## rhombohedral CSi₃ (space group #166), nitrogen-for-carbon substitution, site fraction 1/8
PBE results
remark: doubtful
density of states within about 0.4 eV of the Fermi level: 0.211 states/eV per atom

## monoclinic Hf₆TaC₇ (space group #12)
MS2 results
density of states within about 0.4 eV of the Fermi level: 0.167 states/eV per atom

## rhombohedral Ti₃HfCN₃ (space group #160)
optB86b-vdW results
density of states within about 0.4 eV of the Fermi level: 0.365 states/eV per atom

## hexagonal TiMoS₄ (space group #187), chlorine-for-sulfur substitution (next to 3 Mo), with 6.25% chlorine
PBE+D3(BJ) results
density of states within about 0.4 eV of the Fermi level: 0.248 states/eV per atom

## orthorhombic Ru₂CoNi₃Al₆ (space group #65)
PBEsol results
density of states within about 0.4 eV of the Fermi level: 0.417 states/eV per atom

## trigonal ZrTiBr₃Cl₃ (space group #157), neutral titanium self-interstitial, 24-site supercell
PBE+D3(BJ) results
density of states within about 0.4 eV of the Fermi level: 0.499 states/eV per atom
spin polarisation near the Fermi level: 62.26 %
net spin moment of the cell: 5.451 μB
largest spin moment on one atom: 1.600 μB

## rhombohedral Sn₄As₃ (space group #166), phosphorus-for-arsenic substitution (site 2 of 2), with 8.33% phosphorus
SCAN results
density of states within about 0.4 eV of the Fermi level: 0.319 states/eV per atom

## monoclinic Cd₂Be₃S₄Te (space group #8)
PBE results
density of states within about 0.4 eV of the Fermi level: 0.102 states/eV per atom

## rhombohedral Hf₅CN₄ (space group #166), neutral missing hafnium atom (site 1 of 3), 30-site supercell
LDA results
remark: doubtful
density of states within about 0.4 eV of the Fermi level: 0.218 states/eV per atom

## half-Heusler MnPtSn
PW91 results
density of states within about 0.4 eV of the Fermi level: 0.557 states/eV per atom
spin polarisation near the Fermi level: -15.25 %
largest spin moment on one atom: 4.108 μB
experiment: ordered moment = 3.52 μB (cubic half-Heusler, for Mn, 2 K, powder neutron diffraction)

## trigonal TaSi₂ (space group #151), neutral missing tantalum atom, 27-site supercell
PBE results
density of states within about 0.4 eV of the Fermi level: 0.298 states/eV per atom

## cubic Hf₆ZrTiN₈ (space group #225)
SCAN results
density of states within about 0.4 eV of the Fermi level: 0.319 states/eV per atom

## orthorhombic ZrTiAl₂Sb₂ (space group #22)
r2SCAN results
density of states within about 0.4 eV of the Fermi level: 0.412 states/eV per atom

## trigonal Ta₂WVP₄ (space group #156)
LDA results
density of states within about 0.4 eV of the Fermi level: 0.305 states/eV per atom

## rhombohedral Zr₃CN (space group #161), fluorine-for-carbon substitution, site fraction 1/6
r²SCAN+D3(BJ)-ATM results
density of states within about 0.4 eV of the Fermi level: 0.530 states/eV per atom

## tetragonal InAl₄ (space group #139), neutral interstitial boron, 25-site supercell
r2SCAN results
remark: doubtful: the k-mesh, or the interpolation on it, may be too coarse
density of states within about 0.4 eV of the Fermi level: 0.393 states/eV per atom

## trigonal Au₃Mg₂ (space group #164), lead-for-magnesium substitution, with 8.33% lead
PBEsol results
density of states within about 0.4 eV of the Fermi level: 0.329 states/eV per atom

## rhombohedral Bi₃Se₄ (space group #166), sulfur-for-selenium substitution (6-fold site), with 6.25% sulfur
PBE+D3(BJ) results
remark: doubtful
density of states within about 0.4 eV of the Fermi level: 0.336 states/eV per atom

## hexagonal Hf₅Ga₃ (space group #193), neutral missing hafnium atom (8-fold site), 32-site supercell
PBEsol results
remark: doubtful: the average over energy may be far from the value at the Fermi level itself, and can even change the other way
density of states within about 0.4 eV of the Fermi level: 0.778 states/eV per atom

## tetragonal NaAgSc₂Te₂Se₂ (space group #123), magnesium-for-silver substitution, site fraction 1/4
PBE results
density of states within about 0.4 eV of the Fermi level: 0.265 states/eV per atom

## rhombohedral ZrTi₄N₅ (space group #166), oxygen-for-nitrogen substitution (site 1 of 3), site fraction 1/20
PBEsol results
density of states within about 0.4 eV of the Fermi level: 0.387 states/eV per atom

## tetragonal NbWAl₆ (space group #123)
LAK results
density of states within about 0.4 eV of the Fermi level: 0.385 states/eV per atom

## Ba2CuO2Te (space group P4/mmm), In substituting for Cu, 1 in 4
PBE results
remark: doubtful
density of states within about 0.4 eV of the Fermi level: 0.146 states/eV per atom

## Fe4RhCo3 (space group P4/mmm), neutral Rh vacancy, 32-atom cell
PBEsol results
density of states within about 0.4 eV of the Fermi level: 0.734 states/eV per atom
spin polarisation near the Fermi level: -50.67 %
net spin moment of the cell: 68.46 μB
largest spin moment on one atom: 2.846 μB

## trigonal Si₃CGe₂ (space group #156), neutral carbon self-interstitial, 24-site supercell
optB88-vdW results
density of states within about 0.4 eV of the Fermi level: 0.241 states/eV per atom

## hexagonal Ta₃AlC₂ (space group #194), neutral missing tantalum atom (3-fold site), 48-site supercell
rev-vdW-DF2 results
density of states within about 0.4 eV of the Fermi level: 0.256 states/eV per atom

## rhombohedral TiTaW₂Mo₄ (space group #166), iron-for-titanium substitution, site fraction 1/4
r2SCAN results
density of states within about 0.4 eV of the Fermi level: 0.554 states/eV per atom
spin polarisation near the Fermi level: 5.13 %
largest spin moment on one atom: 2.518 μB

## orthorhombic LaThW₂B₈ (space group #38)
LDA results
density of states within about 0.4 eV of the Fermi level: 0.248 states/eV per atom

## C15 MgZn₂ (space group #227), gallium-for-zinc substitution, site fraction 1/16
PBE results
remark: doubtful: the k-mesh, or the interpolation on it, may be too coarse
density of states within about 0.4 eV of the Fermi level: 0.309 states/eV per atom

## Si4GeC3 (space group P-43m)
PW91+SOC results
remark: doubtful
density of states within about 0.4 eV of the Fermi level: 0.113 states/eV per atom

## rhombohedral CoAl (space group #166), neutral missing aluminum atom, 32-site supercell
PBEsol results
density of states within about 0.4 eV of the Fermi level: 0.912 states/eV per atom
spin polarisation near the Fermi level: -32.30 %
largest spin moment on one atom: 0.956 μB

## monoclinic TaNbAl₆ (space group #12), zinc-for-aluminum substitution (next to 8 Al, 2 Nb and 2 Ta), site fraction 1/18
PBE results
density of states within about 0.4 eV of the Fermi level: 0.203 states/eV per atom